Crystal, Symmetry, System, Method, Remark, Result, expt.
Ca₂Cu₂PAs, P-6m2, +0.8% uniaxial strain along [1-100], r2SCAN, -, lowest optical phonon frequency at Γ (imaginary shown as negative) 90.47 cm-1, -
CaCu2SiS4, I-42m, "+1.6% uniaxial strain along [100], other dimensions held", GW (G0W0@r²SCAN), -, computed minimum direct energy gap 2.740 eV, -
Ba₃SiO₅, I4/mcm, -, r²SCAN+D3(BJ), -, total (electronic + ionic) dielectric constant 20.8, -
In₂Ga₂As₃Sb, P3m1, +0.8% uniaxial strain along [1-100], GFN1-xTB (tight binding), -, strain-induced change in total energy 0.132 meV per atom; uniaxial tensile stress (negative in compression) 0.308 GPa, -
Cu₂InGaSe₄, I-4, -, HSE06, -, computed minimum direct energy gap 1.076 eV, -
SrO₄, C2/c, -, SevenNet-0 (machine-learned potential), doubtful: it relaxed to a cell whose proportions differ from the given one's by over 8%; without LO-TO splitting, highest-frequency Γ mode without LO–TO splitting 1100 cm-1, -
MgCd2S2Se, P1, -, LDA, doubtful: it includes the strain energy of another functional's geometry, formation energy from the elements -0.84 eV per atom, -
SiP, R3m, -, MACE-MPA-0+D3(BJ) (machine-learned potential), -, volume per atom 20.0 A^3/atom, "SiP (Cmc21): volume 20.64 Å³/atom (293 K, diffraction)"
Hf₂SnS₃Se₃, P3m1, +3% biaxial strain in the (0001) plane, r²SCAN+D3(BJ), -, length of lattice vector a 3.812 Å; unit cell dimension c 17.86 Å; density 5.976 g/cm3; average nearest-neighbor distance 2.635 Å; minimum first-shell distance around S 2.569 Å; longest S bond length in the first coordination shell 2.613 Å, -
Sn2Pb3S2Te3, Cm, -, PBEsol, without LO-TO splitting, highest-frequency Γ mode without LO–TO splitting 203 cm-1, -
NaGaAs, C2/m, at 3 GPa, HSE12, -, computed minimum direct energy gap 1.440 eV, -
ZnCd₃STe₃, R3m, -, HSE06, -, computed minimum direct energy gap 1.145 eV; hole eff. mass (directional harmonic avg.) 0.253 m₀, -